Compound  Symmetry  Theory  Remark  Computed Eg [eV]  experiment
YTiSbO6  P-31c  DFT-HSE06  -  4.75  -
Fe2V4O13 (iron vanadium oxide)  P21/c  r2SCAN+U  -  2.61  -
K2ZrO3 (potassium zirconium oxide)  Pnma  DD-RSH-CAM with spin-orbit coupling  -  7.28  -
Pr2LuBi3  P-3m1  r2SCAN+rVV10  4f levels left out  0.00  -
ZrCoBi intermetallic  F-43m  DFT-HSE06  -  1.31  -
CaGa2Ge2O8  C2/c  DFT-HSE06  -  5.05  -
CaNi7Ge12O32  Cm  r2SCAN+U  -  3.04  -
LiTaO3 (lithium tantalum oxide)  Pnma  DFT-HSE06  -  4.16  LiTaO3 (R3c): band gap = 4.8 eV (powder, UV-vis diffuse reflectance)